Calculated properties

compound  symmetry  experimental value  method  result
intermetallic CaPtCuAl$_5$  Imm2  -  DFT (r2SCAN)  average partial charge on calcium by Bader partitioning 1.41 e; average partial charge on platinum by Bader partitioning -4.28 e; average partial charge on copper by Bader partitioning -2.93 e; average partial charge on aluminum by Bader partitioning 1.16 e
marcasite-type RuP$_2$  -  band gap = 1.0 eV (powder, 300 K, handbook value)  hybrid DFT (HSE06)  calculated energy band gap 1.06 eV
intermetallic SrBi  P6$_3$/mmc  -  r2SCAN+rVV10  Sr-site V$_{zz}$ -0.93 ×10²¹ V/m²; Sr quadrupolar asymmetry parameter η$_Q$ 0.00; abs(C$_Q$) for Sr 6.85 MHz; highest Sr NQR frequency 1.14 MHz; Bi-site V$_{zz}$ 107 ×10²¹ V/m²; Bi quadrupolar asymmetry parameter η$_Q$ 0.00
intermetallic Fe$_2$Ni$_2$Ir  C2/m  -  DFT (r2SCAN)  single-crystal elastic constant C44 125 GPa; single-crystal elastic constant C55 67.0 GPa; single-crystal elastic constant C66 127 GPa; single-crystal elastic constant C15 41.1 GPa; single-crystal elastic constant C25 -18.0 GPa; single-crystal elastic constant C35 -9.7 GPa
intermetallic RhPt$_6$In  C2/m  -  DFT (r2SCAN)  worst-axis ρ$_{0λ}$ 13.6 ×10⁻¹⁶ Ω m²; degree of transport spin polarisation 18 %
NiTeF$_6$  R-3  -  r2SCAN+U  Ni-site V$_{zz}$ -0.175 ×10²¹ V/m²; Ni quadrupolar asymmetry parameter η$_Q$ 0.03; abs(C$_Q$) for Ni 0.685 MHz; highest Ni NQR frequency 0.343 MHz; Te-site V$_{zz}$ -1.31 ×10²¹ V/m²; Te quadrupolar asymmetry parameter η$_Q$ 0.16
Pd$_3$CrS$_4$ (palladium chromium sulfide)  P-43m  -  DFT (r2SCAN)  mean atoms-in-molecules (AIM) basin volume for Pd 20.6 Å³; mean atoms-in-molecules (AIM) basin volume for Cr 9.4 Å³; mean atoms-in-molecules (AIM) basin volume for S 25.7 Å³
KLuS2  P63/mmc  -  r2SCAN+rVV10  density of states effective mass for electrons 1.3 m_e; electron effective density of states (Nc) at 300 K 3.8e+19 cm^-3; energy distance from the lowest conduction band to the next 0.30 eV; effective mass (holes) 0.91 m_e; density of states effective mass of holes 2.7 m_e; effective DOS N$_v$ (T = 300 K) 1.1e+20 cm^-3
Ca$_4$Te$_3$I$_2$  C2/m  -  r2SCAN+rVV10  average volume per atom 35.4 Å³ per atom
intermetallic SrGa$_2$Bi  P2$_1$/m  -  r2SCAN+rVV10  single-crystal elastic constant C11 56.0 GPa; single-crystal elastic constant C12 30.6 GPa; single-crystal elastic constant C13 28.3 GPa; single-crystal elastic constant C22 59.0 GPa; single-crystal elastic constant C23 31.9 GPa; single-crystal elastic constant C33 78.3 GPa
Fe13Co2  C2/m  -  DFT (r2SCAN)  mass density 8.07 g/cm3
intermetallic FeCoPt  P6$_3$/mmc  -  DFT (r2SCAN)  magnetic moment per atom 1.72 μB per atom
La$_6$In$_2$Sb (lanthanum indium antimonide)  P-62m  -  DFT (r2SCAN)  5d-projected local density of states at the Fermi level per eV per lanthanum atom 0.81; 4f-projected local density of states at the Fermi level per eV per lanthanum atom 0.087; 5s-projected local density of states at the Fermi level per eV per indium atom 0.019; 5p-projected local density of states at the Fermi level per eV per indium atom 0.60; 5s-projected local density of states at the Fermi level per eV per antimony atom 0.023; 5p-projected local density of states at the Fermi level per eV per antimony atom 0.14
intermetallic SrTiIr$_2$Al  I-4m2  -  DFT (r2SCAN)  C$_{abs}$/V of a small sphere in water (400–700 nm) 13 μm²/μm³; C$_{abs}$/V of a small sphere in water (700–1350 nm) 5.7 μm²/μm³
MgZn2-type ScTc$_2$  -  -  DFT (r2SCAN)  real permittivity ε′ at 633 nm -8.8; imaginary part of the dielectric constant at a wavelength of 633 nm 33
Cs$_3$Sr$_2$PuO$_6$ (cesium strontium plutonium oxide)  C2/m  -  DFT (r2SCAN)  average volume per atom 20.1 Å³ per atom